Computed values

PBEsol predicts that ordered Ga0.5Sc0.5N [P3m1, No. 156] has a lowest q = 0 optical phonon frequency ν_opt (minus sign if imaginary) of 94.17 1/cm, a direction-averaged lattice contribution to the thermal conductivity at 300 K of 51.28 W/m-K, an in-plane (⊥ c) lattice thermal conductivity at 300 K of 60.61 W/m-K, a κL,c(300 K) of 32.62 W/m-K and an average lattice thermal conductivity of the isotopically pure crystal at 300 K of 53.36 W/m-K.
PBEsol gives L11 PtCu (uniaxial strain ∥ [0001]: +4.5%, transverse dimensions constant) a mean NN distance of 2.705 Å, a minimum first-shell coordination distance d_min of Cu of 2.705 Å and a longest Cu bond length in the first coordination shell of 2.707 Å.
PET-OMAD-S (machine-learned potential) predicts that PtAuCu6 [Fm-3m, No. 225] has an average volume per atom of 12.5 Å³/atom.
PBEsol predicts that Al3N2P [Imm2, No. 44] (remark: without LO-TO splitting) has a highest Γ-point phonon frequency of 652 1/cm.
PET-OMAD-S (machine-learned potential) predicts that bcc Li has a B0 of 13 GPa. Experiment gives Li (Im-3m) a bulk modulus of 11.5 GPa (compressibility).
WC predicts that zinc-blende Si0.5Ge0.5 has an average electron effective mass of 0.26 m₀.
HSE06@PBE gives BeZnSeTe [P3m1, No. 156] (under biaxial strain of +1.5% in the (0001) plane, other dimensions fixed) a calculated band gap of 2.09 eV.
EAM (force field) gives NiAg3 [P-6m2, No. 187] a B0 of 110 GPa.
optB88-vdW gives ordered Mg0.5Zn0.5O [R-3m, No. 166] (uniaxial [1-100] strain of -0.8%) a calculated smallest direct gap of 3.103 eV. As measured, Mg0.5Zn0.5O (alloy, P63mc) has a band gap of 4.5 eV (film).
PBEsol gives Hf2Al [I4/mcm, No. 140] a (ρλ)_c of 8.668 10⁻¹⁶ Ω m².
PET-MAD-S 1.6 (machine-learned potential) predicts that NiAs-type PtSn [P6_3/mmc, No. 194] has an average volume per atom of 20.3 Å³/atom. Experiment gives it a volume of 19.78 Å³/atom (diffraction).
LDA gives SnOS [P2_13, No. 198] a calculated smallest direct gap of 0.449 eV.
rev-vdW-DF2 gives AlBN2 [Cm, No. 8] ((001) in-plane biaxial strain of +1%) a calculated band gap of 2.96 eV.
PBEsol predicts that TiPdGe [F-43m, No. 216] has a static k value of 26.3.
PET-OMAD-S (machine-learned potential) gives PdAsSe [P213] an average volume per atom of 18.8 Å³/atom. Measurements on it find a volume of 18.87 Å³/atom (diffraction).
PBEsol predicts that merenskyite (PdTe2) (uniaxial [11-20] strain of -4.5%) has a bulk resistivity at room temperature of 17.0 μΩ·cm. In experiments on unstrained PdTe2 (CdI2 type, P-3m1), the resistivity is 60 μΩ cm (ceramic, 300 K, electrical resistivity).